Simulation summary

## BiMnO3 (bismuth manganite) (No. 160)
PET-OMat-S (machine-learned potential) results
volume per atom: 13 A^3/atom

## SnSi2O6 (C222)
MACE-MPA-0 (machine-learned potential) results
volume per atom: 16 A^3/atom

## La3Ni4Si4 (No. 71), (001)-plane biaxial strain: +1%
PBEsol results
volume per atom: 18 A^3/atom

## Pt2NiCuAl5 (No. 156), ε_[0001] = +0.75%, uniaxial
PBEsol results
volume per atom: 16 A^3/atom

## alpha-cristobalite silica
non-SCC DFTB (tight binding) results
volume per atom: 14 A^3/atom
lab value: volume = 14.35 Å³/atom (diffraction)

## Ta2Sb (No. 194)
PBE results
volume per atom: 19 A^3/atom

## GaAlP2 (No. 160)
PET-OMAD-S (machine-learned potential) results
volume per atom: 20 A^3/atom

## wurtzite ZnSe (P63mc)
CHGNet 0.3.0 (machine-learned potential) results
volume per atom: 24 A^3/atom
lab value: volume = 22.39 Å³/atom (diffraction)